Task: estimate the PBEsol+DMFT result for Co3 Fe2 [R-3m, #166].
Answer: largest screened d-shell local moment in the paramagnetic phase 2.156 μB and largest equal-time local magnetic moment of any d shell 2.530 μB

Task: estimate the HSE06 result for a Hg dopant on an Ag site (HgAg) (site 1 of 3) in Ag4 In1 S8 Y3 [C2/m, #12] (1 of 8 replaced).
Answer: calculated maximum bandgap in the neighbourhood of the Fermi energy 1.846 eV and calculated gap between the highest occupied and lowest unoccupied levels 0.000 eV

Q: What does HSE06 give for a neutral I interstitial (I(i)) in caesium calcium iodide [R-3c, #167] (30-atom simulation cell, with respect to the elemental phases) (remark: doubtful: the cell, or its vacuum, may be too small for this result)?
A: The E_form is 1.08 eV.

Q: What does PBEsol give for the (100) surface of Cs2TlSb [Imm2] (11.5 Å film)?
A: The calculated VBM–CBM gap is 0.19 eV.

Q: What does r²SCAN+D3(BJ) give for Cu substituting for Si (site 1 of 2) in SiO2 [C2/c] (1 in 12)?
A: The energy of substitution is 10.94 eV.

Q: What does r²SCAN+rVV10 give for Zr substituting for Mo in MoO3-II [P21/m] (1 in 8)?
A: The total spin moment per cell is 2 μB and the maximum local spin moment is 1.534 μB.

Q: What does BEEF-vdW give for a vanadium dopant on a Cd site (next to 4 Te) in ordered Cd0.6Hg0.4Se0.4Te0.6 [Cm, #8] (1 of 9 replaced) (remark: doubtful: the moment doesn't fit the electron count, so bands are partly filled on this k-mesh)?
A: The total spin moment per cell is 2.751 μB and the maximum local spin moment is 2.357 μB.

Q: What does r²SCAN+D3(BJ)-ATM give for Mo1 Si1 Ti1 [Pnma, #62]?
A: The density of states N(E) averaged over approximately EF ± 0.4 eV is 0.480 states/eV per atom.

Q: What does HSE12s give for N5 P1 Sr4 Ta2 [C2/c, #15] (distant pair)?
A: The calculated maximum bandgap in the neighbourhood of the Fermi energy is 2.837 eV and the calculated gap between the highest occupied and lowest unoccupied levels is 2.837 eV.

Q: What does rev-vdW-DF2 give for a free-standing 2D crystal of monoclinic gallium monotelluride [C2/m, #12] (1-layer slab)?
A: The calculated smallest valence-to-conduction band gap at the same k-point is 1.379 eV.
Experimentally, GaTe (C2/m) has a band gap of 1.67 eV (nanostructure, 4 layers, room-temperature photoluminescence peak).

Q: What does PBEsol give for a neutral Ag-on-Cu antisite defect (AgCu) (next to 12 Cu) in Ag4 Cu3 [R-3m, #166] (28-atom supercell)?
A: The density of states N(E) averaged over approximately EF ± 0.4 eV is 0.271 states/eV per atom.

Task: estimate the r²SCAN result for the (11-20) surface of SrAuAs [P63/mmc] (6.7 Å film).
Answer: vacuum work function 4.00 eV